Calculated properties

Calculations on Te3MoO12 (Im-3m) with LDA yield a ΔH_f of -1.37 eV atom⁻¹. With GFN1-xTB (tight binding), we obtain for ordered Ga0.8Al0.2N (R3m) a lowest zone-center optical phonon frequency (negative if imaginary) of 63.91 cm^-1. Calculations on PbZrBa2O6 (P4/mmm) (+1% strain applied along the [001] axis) with PBEsol yield a strain averaged over the two transverse directions of -0.210 %. With PBE, we obtain for hafnium(IV) silicate (HfSiO4) (F-43m) (biaxial ε_∥ = +1%, (001) plane) a calculated band gap of 4.74 eV. In the lab, unstrained HfSiO4 (amorphous) shows a band gap of 6.0 eV. Calculations on LiBaAs (P-6m2) (-2.4% biaxial strain in the (0001) plane) with r2SCAN yield a calculated band gap of 0.87 eV. With PBEsol, we obtain for ordered Zr0.5Ti0.5S2 (I-4m2) (biaxial ε_∥ = -1%, (110) plane) an ε_zz (z normal to the (110) plane) of 0.797 %. With PBEsol, we obtain for dolomite-type Mg0.5Cd0.5CO3 a calculated minimum direct energy gap of 4.630 eV. With revTPSS, we obtain for Al2Hf3Ca3C2 (P-4m2) (-0.5% strain applied along the [110] axis) a D(E) averaged from about 0.2 eV below to about 0.2 eV above E_F of 0.332 states/eV per atom. Calculations on titanium disulphide (TiS2) (P-3m1) with PBE+D3(BJ) yield a bulk modulus K of 46 GPa. In the lab, it shows a bulk modulus of 45.9 GPa (by x-ray diffraction under pressure). With rVV10, we obtain for Mo2SnNbS8 (P-6m2) a volume per atom of 20.0 Å3/atom. With PBEsol, we obtain for ordered Ta0.5Nb0.5 (P4/nmm) a D(E) averaged from about 0.2 eV below to about 0.2 eV above E_F of 1.474 states/eV per atom. With PBEsol, we obtain for NaCl-type yttrium monoantimonide a volume per atom of 28.6 Å3/atom. Experiment gives it a volume of 29.28 Å³/atom (diffraction). With MACE-MPA-0 (machine-learned potential), we obtain for ordered TaW1.5Mo0.5 (Cmm2) a volume per atom of 16.7 Å3/atom. With PET-OMat-S (machine-learned potential), we obtain for NiLu2Si3 (P-6m2) a bulk modulus K of 99 GPa. With r²SCAN+D4, we obtain for ordered Mg0.375Zn0.625O (Pm) a calculated band gap of 2.00 eV. With PBEsol, we obtain for LaScO3 (P3m1) (at 4 GPa) an effective mass of electrons of 1.03 mₑ.